Calculated properties

LAK run on MgZnSe2 (P-4m2) finished: volume = 25 Å³/atom
DFT-LDA run on CuIn4GaS8 (F-43m), -2% (111) biaxial strain finished: volume = 20 Å³/atom
PET-MAD-S 1.6 (machine-learned potential) run on Pb2ZrTiO6 (P4mm), [110] axis strained uniaxially by +0.75% finished: volume = 14 Å³/atom
EAM (force field) run on hcp Al (P63/mmc), started as hcp finished: volume = 17 Å³/atom; vs lab value: Al (Fm-3m): volume 16.60 Å³/atom (diffraction)
GGA-PBEsol run on Lu4Ti3O12 (R-3), -3% (0001) biaxial strain finished: volume = 11 Å³/atom
DFT-LDA run on zinc-blende SnGe, -1% (110) biaxial strain finished: volume = 28 Å³/atom
GGA-PBEsol run on MnCo (Pm-3m), +1.5% (111) biaxial strain finished: volume = 11 Å³/atom
SevenNet-l3i5 (machine-learned potential) run on Mg3Zn5O8 (P3m1), P3m1 order with 38% unlike pairs finished: volume = 12 Å³/atom
SevenNet-l3i5 (machine-learned potential) run on LaScAl2O6 (R32) finished: volume = 10 Å³/atom
GGA-PBE run on rock-salt HfC finished: volume = 13 Å³/atom
GGA-PBE run on Be2YNbSi2 (P-3m1) finished: volume = 15 Å³/atom
PET-OMat-S (machine-learned potential) run on MnFe2Pd2Ni7 (P4mm), -1% (001) biaxial strain finished: volume = 12 Å³/atom